compound, space group, system, measured, method, remark, result
PbGe2Cl6, No. 12, -2% uniaxial strain along [100], -, r2SCAN+rVV10, -, hole mass (harmonic mean over directions) 2.393 m_e
thortveitite-type scandium disilicate, -, at 7.5 GPa, Sc2Si2O7 (C2/m) at ambient pressure: volume = 11.47 Å³/atom (diffraction), rigid-ion Morse (force field), -, volume 11.2 Å³ per atom
MgSnBr6, No. 149, -, -, PBEsol+D3(BJ), -, elastic constant C33 63.07 GPa; elastic constant C44 19.51 GPa; Poisson's ratio (Hill average) 0.293; longitudinal speed of sound in a polycrystal 3.594 km/s; transverse speed of sound in a polycrystal 1.944 km/s; elastic Debye temperature 216.3 K
WRhCoCu, No. 216, -, -, MACE-MPA-0 (machine-learned potential), -, lowest optical phonon at the zone centre (negative if imaginary) 135.9 cm⁻¹
C10H10F6ClN2P, No. 12, +3% shear strain between [100] and [010], -, DD-RSH-CAM, doubtful: the differences between the cells may be largely numerical noise or rounding, calculated band gap 7.62 eV
BiZnPTe, R-3m, +1% biaxial strain in the (0001) plane, -, r2SCAN+D3(BJ), -, calculated smallest direct gap 0.733 eV
K2CuAuI6, No. 139, -, -, DFT-PBEsol, -, hole mass (harmonic mean over directions) 0.215 m_e
YbFe2Ge2, No. 139, no spin, -, DFT (LDA), -, density of states within about 0.4 eV of the Fermi level 3.098 states/eV per atom
Cu2TiSeTe2, No. 36, -, -, SevenNet-0 (machine-learned potential), without LO-TO splitting, highest zone-center phonon 281 cm⁻¹
La2MnPt3As4, No. 115, no spin, -, DFT (LDA), doubtful: it includes the strain energy of another functional's geometry, energy relative to the ferromagnetic start 84.47 meV per Mn atom
PbAg2C2O6, No. 147, -, -, DFT (LDA), -, hole mass (harmonic mean over directions) 3.685 m_e
GeSe2, I-42d, at 6 GPa, -, DFT-r2SCAN, -, electron effective mass 0.38 electron masses
C4Cl2F6Te, No. 15, -, -, r2SCAN+D3(BJ), -, formation energy -0.92 eV per atom
NaAgC2N2, No. 166, -, -, DFT-HSE06, -, calculated band gap 3.60 eV
Ca2Ir3Si, R-3m, -, -, MACE-MPA-0 (machine-learned potential), -, elastic constant C44 42.62 GPa; Poisson's ratio (Hill average) 0.338; longitudinal speed of sound in a polycrystal 4.512 km/s; transverse speed of sound in a polycrystal 2.234 km/s; elastic Debye temperature 287.2 K
Ni2ZrTi, No. 12, -, -, DFT (LDA), -, density of states within about 0.2 eV of the Fermi level 0.670 states/eV per atom
BaLi4Sb2, R-3m, -, -, AM05, -, hole mass (harmonic mean over directions) 0.319 m_e
plutonium dioxide, No. 141, -, PuO2 (Fm-3m): volume = 13.09 Å³/atom (diffraction), DFT-r2SCAN, -, volume 17.2 Å³ per atom
Hf3NbN4, No. 47, -, -, DFT-PBEsol, -, volume 11.1 Å³ per atom
YIn3N4, No. 221, on the lattice of ScIn3N4, -, DFT-PBEsol, -, bulk modulus 228 GPa
V7Rh, No. 139, -, -, DFT-PBEsol, -, formation energy -0.20 eV per atom
La2Ni4CuSi3, No. 115, -1.5% biaxial strain in the (110) plane, -, LAK, -, density of states within about 0.2 eV of the Fermi level 0.616 states/eV per atom
Rb2TlPO4, No. 44, on the lattice of K2TlPO4, -, DFT-PBEsol, -, median energy of the optical transitions 9.323 eV
Hg6S4SeTe, No. 156, -, -, Stillinger-Weber (force field), without LO-TO splitting, highest zone-center phonon 341 cm⁻¹
wolframite-type magnesium molybdate, -, -, "MgMoO4 (C2/m): optical gap = 4.97 eV (the energy at which the edge's Urbach tails converge, from 100 to 500 K, by optical absorption, on a single crystal)", DFT-HSE06, -, calculated smallest direct gap 3.923 eV; median energy of the optical transitions 7.669 eV
PdNi2Si4, No. 166, -, -, RPA@r2SCAN, -, formation energy -0.32 eV per atom
CuSiS2Se, No. 12, -, -, PBEsol+DMFT, -, largest lasting moment of a d shell in the paramagnet 0.085 μB; largest instantaneous moment of a d shell 0.462 μB; mass enhancement of the quasiparticles 1.056
ZrRuCoAl, No. 216, -, -, DFT-HSE06, doubtful, calculated smallest direct gap 0.726 eV
BaTiAs2O8, No. 12, -, -, SCAN, -, median energy of the optical transitions 8.644 eV
GeTe, Pm-3m, -, -, OFR2, -, density of states within about 0.2 eV of the Fermi level 0.638 states/eV per atom; mean Fermi velocity 9.546 10⁵ m/s
rock-salt hafnium carbide, No. 225, -, bulk modulus = 241 GPa (298 K), MACE-MPA-0 (machine-learned potential), -, bulk modulus 288 GPa
RbLiGeF6, P312, +3% biaxial strain in the (11-20) plane, -, DFT-PBEsol, -, calculated smallest direct gap 6.139 eV